Simulation summary

| formula | symmetry | case | experiment | functional | remark | volume [Å³/atom] |
|---|---|---|---|---|---|---|
| Sc$_5$AlB$_2$N$_8$ | P3m1, no. 156 | at 3 GPa | - | DFT (r2SCAN) | - | 12 |
| HfZr5Se6 | P-62m | - | - | DFT (PBEsol) | - | 22 |
| Ni$_6$Al$_5$Sn | Cmmm, no. 65 | - | - | r2SCAN+rVV10 | - | 12 |
| Mo3Rh | Pm-3n | +1.5% biaxial strain in the (110) plane | - | DFT (PBEsol) | - | 15 |
| LaVO$_3$ | C2/m, no. 12 | - | LaVO3 (Pnma): volume = 12.08 Å³/atom (diffraction) | DFT (r2SCAN) | - | 12 |
| FeNi$_4$Zn$_2$Sn | P4/mmm, no. 123 | - | - | DFT (PBEsol) | not the ground state | 12 |
| LuC2 | C2/c | - | - | HSE12s | - | 13 |
| Co9B2Ge4 | I-42m | +4.5% uniaxial strain along [001] | - | DFT (PBEsol) | - | 11 |
| FeSi | P63/mmc | started as NiAs type | - | MACE-MPA-0 (machine-learned potential) | - | 11 |
| Co$_6$AlGa | P4/mmm, no. 123 | +1.5% biaxial strain in the (110) plane | - | DFT (PBEsol) | - | 11 |
| Ti$_3$Pt$_2$NiSi$_3$ | Imm2, no. 44 | - | - | hybrid DFT (HSE06) | - | 16 |
| tetragonal WO$_3$ | P4/ncc, no. 130 | -0.75% uniaxial strain along [001] | unstrained WO3 (P4/ncc): volume = 13.74 Å³/atom (diffraction) | DFT (r2SCAN) | - | 14 |
| TiMoSnS6 | R3 | - | - | rev-vdW-DF2 | - | 21 |
| Ba$_6$MgAg | I4/mmm, no. 139 | - | - | DFT (PBEsol) | - | 47 |
| PbBeZn$_2$Se$_4$ | P3m1, no. 156 | - | - | DFT (PBEsol) | - | 24 |
| FeNiZn$_4$Cd$_2$ | P4/mmm, no. 123 | - | - | MACE-MPA-0 (machine-learned potential) | - | 15 |
| antiperovskite Ba$_3$SnO | - | -1.5% biaxial strain in the (001) plane | unstrained Ba3SnO (Pm-3m): volume = 32.34 Å³/atom (diffraction) | PET-MAD-S 1.6 (machine-learned potential) | - | 32 |
| In$_2$Al$_2$PAs$_3$ | Cmmm, no. 65 | at 8 GPa | - | DFT (r2SCAN) | - | 19 |
| Ag2MnSO6 | R3 | - | - | SevenNet-0+D3(BJ) (machine-learned potential) | - | 11 |
| C$_{20}$H$_8$S$_2$ | P2$_1$/c, no. 14 | at 1.5 GPa | C20H8S2 (P21/c) at ambient pressure: volume = 10.75 Å³/atom (173 K, diffraction) | rVV10 | - | 10 |
| Pb$_2$CdSnSe$_4$ | P3m1, no. 156 | - | - | hybrid DFT (HSE06) | - | 36 |
| BaCaCo2Si2 | P4mm | - | - | DFT (r2SCAN) | - | 23 |
| InGaS$_3$ | P6$_1$, no. 169 | - | - | hybrid DFT (HSE06) | - | 24 |
| In$_4$NAs$_3$ | Pmm2, no. 25 | -0.75% biaxial strain in the (001) plane | - | DFT (r2SCAN) | - | 25 |